Computed values

LiBr (lithium bromide) [R-3m]
functional: r²SCAN+D4
magnetic moment: 0.00 μ_B/atom

CoRuF6 [P312]
functional: DFT-PBE
atomic volume: 17.2 Å³ per atom

rock-salt lithium chloride
functional: DFT-HSE06
theoretical E_g^dir: 7.78 eV
experiment: band gap 9.4 eV

NiFeO(AsO4) [C2/c]
functional: DFT-HSE06
theoretical band gap: 3.16 eV

KNbTeO6 [Pnma]
functional: r²SCANh
theoretical band gap: 4.09 eV

Y3NiPd2Tl3 [P-6]
functional: DFT-r2SCAN
mass density: 9.84 g/cm3
cohesive energy E_c: 4.10 eV/atom
electronic DOS g(E_F): 0.652 per eV per atom

GdC6 [R-3m]
functional: DFT-r2SCAN
enthalpy of formation: -0.04 eV/atom

Li2Pd [P63/mmc]
functional: DFT-r2SCAN
magnetic moment: 0.00 μ_B/atom

pyrophanite (manganese(II) titanate)
functional: DFT-PBE
maximum local moment m_max: 3.92 μB
net magnetization: 0.00 T
E(lowest non-FM order) − E(FM): -78 meV per magnetic atom
experiment: ordered moment 4.6 μB (for Mn, neutron diffraction)

Ce3Pt3Bi4 [I-43d]
functional: r²SCAN+rVV10
atomic volume: 24.7 Å³ per atom

MnSn(BO3)2 [R-3], start: r²SCAN
functional: G₀W₀@r²SCAN
G₀W₀(r²SCAN) bandgap: 4.82 eV
minimum direct quasiparticle gap within a single spin channel (G_0W_0, r²SCAN starting point): 4.82 eV
exchange splitting of the conduction band minimum from G0W0 on top of r2SCAN: 0.00 eV
valence band edge spin splitting (G0W0 on r2SCAN): 0.00 eV

MgB2C2 [P-3m1]
functional: DFT-PBE
magnetic moment: 0.00 μ_B/atom

MnBe2C2 [P-3m1]
functional: DFT-r2SCAN
atomic volume: 7.6 Å³ per atom

NaVH5 [P4/nmm]
functional: DFT-PBE
enthalpy of formation: -0.08 eV/atom

MnCr3O6 [Ibca]
functional: DFT-r2SCAN
enthalpy of formation: -2.30 eV/atom

LiOsWO6 [P321]
functional: DFT-r2SCAN
magnetic moment: 0.00 μ_B/atom